Computed values

crystal & symmetry & system & theory & remark & top optical phonon [cm⁻¹] & expt. \\
\hline
trigonal Al3 Ga1 N6 Sc2 & P3m1 & - & PET-OMAD-S (machine-learned potential) & without LO-TO splitting & 766 & - \\
hexagonal C1 Ge1 Sn2 & P63mc & - & DFT-r2SCAN & without LO-TO splitting & 546 & - \\
rhombohedral Pb1 Sn1 Te2 & R3m & under uniaxial strain of +1.2% in the [1-100] direction & DFT-r2SCAN & without LO-TO splitting & 138 & unstrained Pb0.5Sn0.5Te (alloy, cubic rocksalt, Fm-3m): highest zone-centre phonon = 29.04 cm⁻¹ (5 K, inelastic neutron scattering) \\
tetragonal Hf1 Mo1 N1 & P4/nmm & - & DFT-HSE06 & without LO-TO splitting & 600 & - \\
trigonal Au3 Rb1 Te2 & P-3m1 & - & DFT-r2SCAN & without LO-TO splitting & 201 & - \\
monoclinic B2 Ba1 Mg1 O6 Sr1 & Cm & - & DFT-r2SCAN & without LO-TO splitting & 1247 & - \\
rhombohedral B1 Br1 Ca2 N2 & R-3m & - & DFT-r2SCAN & without LO-TO splitting & 1771 & - \\
cubic Cu2 Hf1 Zn1 & Fm-3m & - & DFT-PBEsol & without LO-TO splitting & 196 & - \\
monoclinic Br2 K1 & C2/m & (100) plane strained biaxially by +4.5% & DFT-r2SCAN & without LO-TO splitting & 198 & - \\
monoclinic As1 Ba4 Br1 Cl1 Rh1 & P2/m & under uniaxial strain of +2% in the [010] direction & DFT-PBEsol & without LO-TO splitting & 150 & - \\
cubic Pt1 Ta3 & Pm-3n & - & MACE-MPA-0 (machine-learned potential) & without LO-TO splitting & 146 & - \\
rhombohedral ordered InAs0.75Sb0.25 & R3m & (0001) plane strained biaxially by -1.5% & DFT-r2SCAN & without LO-TO splitting & 223 & - \\